Simulation summary

At the PBE level, silicon shows a mean atomic volume of 20.5 Å3/atom. Experimentally, it has a volume of 20.02 Å³/atom (298 K, diffraction).
According to PET-OMAD-S (machine-learned potential), AsP2Sb3Sr3Zn6 (space group P31m, no. 157) has a mean atomic volume of 23.4 Å3/atom.
According to PET-MAD-S 1.6 (machine-learned potential), ordered Ta0.75Nb0.25C (space group P4/mmm, no. 123) has a mean atomic volume of 11.2 Å3/atom.
At the rigid-ion Morse (force field) level, Ba2O9Sn2SrZr (space group P3m1, no. 156) shows a mean atomic volume of 14.1 Å3/atom.
At the SevenNet-0 (machine-learned potential) level, Pd3PtTe4 (space group P-3m1, no. 164) shows a mean atomic volume of 22.4 Å3/atom.
According to EAM (force field), L21 AlCo2Fe has a mean atomic volume of 12.2 Å3/atom.
According to MACE-MPA-0 (machine-learned potential), MgNa2SSe (space group I2_12_12_1, no. 24) has a mean atomic volume of 27.2 Å3/atom.
According to PBE, ordered InAl0.5Ga0.5S3 (space group R3, no. 146) has a mean atomic volume of 20.4 Å3/atom.
At the SevenNet-0 (machine-learned potential) level, CNZr2 (space group P4/nmm, no. 129) shows a mean atomic volume of 12.7 Å3/atom.
At the PET-OMat-S (machine-learned potential) level, Ge4NiPd2Pt (space group Pm, no. 6) shows a mean atomic volume of 16.0 Å3/atom.
At the PBEsol level, MgO5Zr2 (space group Cmcm, no. 63) shows a mean atomic volume of 13.4 Å3/atom.
At the PET-OMat-S (machine-learned potential) level, ordered SnSe0.25S0.75 (space group Pm-3m, no. 221) shows a mean atomic volume of 25.7 Å3/atom.
According to CHGNet 0.3.0 (machine-learned potential), spinel Ni3O4 has a mean atomic volume of 10.3 Å3/atom.
At the PBEsol level, ordered MgSn0.25Ge0.25Si0.5N2 (space group P1, no. 1) shows a mean atomic volume of 11.7 Å3/atom.
At the SevenNet-l3i5 (machine-learned potential) level, HfO8TiVW (space group P2, no. 3) shows a mean atomic volume of 13.0 Å3/atom.
At the PET-OMat-S (machine-learned potential) level, B2Co3Fe (space group Fmm2, no. 42) shows a mean atomic volume of 8.8 Å3/atom.
According to PBEsol, L21 Cu2InSc has a mean atomic volume of 15.7 Å3/atom. In experiments on Cu2InSc (Fm-3m), the volume is 16.09 Å³/atom (diffraction).
At the PBE level, ordered Hf0.5Zr0.5Si (space group Pmc2_1, no. 26) shows a mean atomic volume of 17.5 Å3/atom.
At the rev-vdW-DF2 level, Sb2SnTe4 (space group R-3m, no. 166) shows a mean atomic volume of 32.6 Å3/atom. Experimentally, it has a volume of 31.94 Å³/atom (diffraction).
At the PET-OMAD-S (machine-learned potential) level, AlMg (space group R-3m, no. 166) shows a mean atomic volume of 18.9 Å3/atom.
At the PBE level, delta′-NbN (space group P63/mmc) shows a mean atomic volume of 10.7 Å3/atom. Measurements on it find a volume of 10.55 Å³/atom (diffraction).
According to Stillinger-Weber (force field), ordered Hg0.5Zn0.5Te (space group R3m, no. 160) has a mean atomic volume of 30.9 Å3/atom.
According to PET-MAD-S 1.6+D3(BJ) (machine-learned potential), ordered BiSbSe1.5Te0.5S (space group Cm, no. 8) has a mean atomic volume of 28.1 Å3/atom.
According to PET-OMat-S+D3(BJ) (machine-learned potential), Sb6STe8 (space group C2/m) has a mean atomic volume of 30.8 Å3/atom.